DFT results

| Compound | Space group | Theory | Remark | Result | measured |
|---|---|---|---|---|---|
| VCo | Pm-3m | the RPA on formation and cohesion (on r²SCAN's orbitals) | from ferromagnetic hcp Co | formation energy by the RPA -0.06 eV per atom | - |
| HfZr4N5 | I4/m | the RPA on formation and cohesion (on r²SCAN's orbitals) | from hcp Zr | formation energy by the RPA -1.84 eV per atom | - |
| C15 ZrCo2 | Fd-3m | the RPA on formation and cohesion (on r²SCAN's orbitals) | from hcp Zr and ferromagnetic hcp Co | formation energy by the RPA -0.21 eV per atom | formation enthalpy -107 kJ/mol (298 K, direct synthesis calorimetry) |
| InTe5 | Cm | the RPA on formation and cohesion (on r²SCAN's orbitals) | - | formation energy by the RPA -0.04 eV per atom; cohesive energy by the RPA 2.30 eV per atom | - |
| Mo3Si4 | I4/mmm | the RPA on formation and cohesion (on r²SCAN's orbitals) | - | formation energy by the RPA -0.38 eV per atom; cohesive energy by the RPA 5.65 eV per atom | - |
| Sc3Bi2Te | P-62m | the RPA on formation and cohesion (on r²SCAN's orbitals) | - | formation energy by the RPA -0.99 eV per atom; cohesive energy by the RPA 4.17 eV per atom | - |
| ZrPtCu4 | F-43m | the RPA on formation and cohesion (on r²SCAN's orbitals) | from hcp Zr | formation energy by the RPA -0.41 eV per atom | - |
| Ta2GaC MAX phase | P63/mmc | the RPA on formation and cohesion (on r²SCAN's orbitals) | - | formation energy by the RPA -0.61 eV per atom; cohesive energy by the RPA 7.10 eV per atom | - |